Calculated properties

GaAl$_2$N$_3$ in Cm, -0.5% biaxial strain in the (001) plane; DFT-PBE; volume per atom: 11 Å³ per atom
YSc$_2$In$_3$N$_6$ in P3m1, -1% biaxial strain in the (0001) plane; PET-MAD-S 1.6 (machine-learned potential); volume per atom: 12 Å³ per atom
TiSiO$_4$ in Cmmm, +1.6% uniaxial strain along [100]; rigid-ion Morse (force field); volume per atom: 9 Å³ per atom
In in R-3m; DFT-PBE; DOS near E$_F$ (about ±0.4 eV): 0.454 states/eV per atom; largest normal-mode wavenumber at the simulation cell's Brillouin-zone center: 111.2 cm^-1
MoRu in P-6m2, at 2.5 GPa; PET-OMat-S (machine-learned potential); lowest zone-center optical phonon frequency (negative if imaginary): 126.6 cm^-1
HgZnGaSb$_2$ in P2/m; PBE+D3(BJ); DOS near E$_F$ (about ±0.2 eV): 0.422 states/eV per atom
GaAs; DFT (LDA); formation enthalpy: -0.3 eV per atom; vs experimental value: formation enthalpy -71 kJ/mol (298 K)
NbPtSe4 in C2/m; PBE+D3(BJ); formation enthalpy: -0.4 eV per atom
CsCl-type NiGa; DFT-PBEsol; formation enthalpy: -0.4 eV per atom; vs experimental value: formation enthalpy -89.81 kJ/mol (powder, 298 K, direct synthesis calorimetry)
Cr$_2$CN in R-3m, spins ferromagnetic; DFT-PBE; volume per atom: 9 Å³ per atom
TaTi$_3$Si$_3$Ge in Pmm2; PET-MAD-S 1.6 (machine-learned potential); volume per atom: 15 Å³ per atom
MnMoCN in P-6m2; DFT-PBEsol; formation enthalpy: -0.3 eV per atom
Co2RuSi in Fm-3m; DFT-PBE; formation enthalpy: 0.0 eV per atom
TaPtSi in F-43m; MACE-MPA-0 (machine-learned potential); formation enthalpy: -0.4 eV per atom
GeSi5N8 in Pm, -1.5% uniaxial strain along [010]; DFT-PBE (remark: without LO-TO splitting); highest Γ-point phonon frequency: 1028 cm^-1
YGaN2 in P4/mmm, at 3 GPa; PET-OMAD-S (machine-learned potential); B$_0$: 180 GPa